DFT results

ordered W0.5Mo0.5Te2, freestanding sheet | DFT-HSE06 | ionization potential 5.1 eV
DyY2O4Cl (P4/mmm) | SevenNet-0 (machine-learned potential) | heat of formation -3.3 eV per atom
hexagonal Mg2Ni, (11-20) biaxial strain, ε = -1.2% | DFT (LDA) | mean density of states in a window of roughly ±0.4 eV centred on EF 0.487 states/eV per atom
PtTe2 (platinum ditelluride), freestanding sheet | DFT-PBE | average in-plane Young's modulus of the sheet 65.04 N/m
Na6 Nb1 O16 Ta1 (#5) | DFT (LDA) | average electron effective mass 1.57 m0
Al1 Ga1 O3 (#8) | DFT-PBE | calculated VBM–CBM gap 3.0 eV [expt.: Al1 Ga1 O3 (alloy, R-3c): band gap = 6.45 eV (film, XPS energy-loss onset)]
BaSrV2O6 (Fm-3m) | PET-OMat-S (machine-learned potential) | longitudinal sound speed in the polycrystalline material 6.758 km s⁻¹ | polycrystalline shear wave velocity 3.636 km s⁻¹ | Debye temperature from elastic constants 521.7 K
Be4 Cd1 S1 Se4 (#44) | PET-MAD-S 1.6 (machine-learned potential) | heat of formation -0.9 eV per atom
ZrSiO4 (zirconium silicate) (#186) | rigid-ion Morse (force field) | mean atomic volume 24 Å^3/atom [expt.: ZrSiO4 (I41/amd): volume = 10.88 Å³/atom (diffraction)]
Zn2TeSe (P3m1) | MACE-MPA-0 (machine-learned potential) | elastic stiffness coefficient c44 18.31 GPa | ν (Hill average) 0.306 | longitudinal sound speed in the polycrystalline material 3.841 km s⁻¹ | polycrystalline shear wave velocity 2.029 km s⁻¹ | Debye temperature from elastic constants 225.7 K
Ge1 O3 Sn1 (#221), with the lattice vectors of GeTiO3 | DFT-PBE | bulk elastic modulus 248 GPa
Al3 O8 Sc1 Zn2 (#166) | DFT-PBEsol | Debye temperature from elastic constants 699.9 K
Sn4S7Se (P3m1) | SevenNet-l3i5+D3(BJ) (machine-learned potential) | bulk elastic modulus 33 GPa
TiMoSi4 (Amm2) | LAK | mean density of states in a window of roughly ±0.2 eV centred on EF 0.515 states/eV per atom
Sr6CN2Te (P4/mmm), at 6 GPa | DFT-PBEsol (remark: doubtful: the gap is so narrow that the bands may be crossed or inverted) | calculated VBM–CBM gap 0.1 eV
GaAlNP (Cm) | DFT-PBEsol | minimum distance from Ga to its nearest neighbors 1.980 Å | d_max from Ga to its first coordination shell 2.258 Å
N3 Nb2 Ta1 (#164) | DFT-PBE | mean atomic volume 11 Å^3/atom
Ag2 Ge1 Te3 (#9) | MACE-MPA-0 (machine-learned potential) | isotropic shear modulus μ (Hill approximation) 9.33 GPa | Hill-averaged Young's modulus 25.56 GPa | ν (Hill average) 0.370 | longitudinal sound speed in the polycrystalline material 2.810 km s⁻¹ | polycrystalline shear wave velocity 1.275 km s⁻¹ | Debye temperature from elastic constants 134.3 K
S1 Te1 Ti1, freestanding sheet, uniaxial strain of +3% parallel to the shortest primitive vector | BLYP (remark: doubtful: so small a gap may close between the k-points) | calculated VBM–CBM gap 0.0 eV
Ge1 Mg4 O8 Si1 (#12) | DFT-PBE | heat of formation -2.5 eV per atom
LiAgB2 (P-6m2), at 6 GPa | PBE+D3(BJ) | calculated VBM–CBM gap 0.0 eV
HfVSiGeTe8, sheet | DFT-PBE | heat of formation -0.3 eV per atom
Pt1 Se4 V1 (#12), (100) biaxial strain, ε = -1.2% | PBE+D3(BJ) | d_max from Pt to its first coordination shell 2.533 Å | ε⊥ (normal to the (100) plane) 1.375 %
Pd2 Pt4 Si3 (#38) | PET-MAD-S 1.6 (machine-learned potential) (remark: without LO-TO splitting) | ω_max(Γ) 390 cm^-1